PBEsol predicts that NbNi3 (Pmmn) (+2.25% shear strain between [010] and [100]) has a calculated band gap of 0.00 eV.

PBEsol+DMFT gives trigonal MnFe2Co4Pt2 (P3m1) (-1% isotropic strain within the (0001) plane) a largest lasting moment of a d shell in the paramagnet of 2.346 μB and a largest instantaneous moment of a d shell of 2.924 μB.

TASK gives monoclinic Ba2BiTaO6 (C2/m) (-0.75% uniaxial deformation along [001]) a calculated band gap of 3.49 eV. In the lab, Ba2BiTaO6 (R-3) shows a band gap of 3.2 eV (film, 40 nm, optical absorption).

r2SCAN+rVV10 predicts that tetragonal YCoGa5 (P4/mmm) has a calculated band gap of 0.00 eV. Measurements on it find a band gap of 0 eV (a metal, no gap).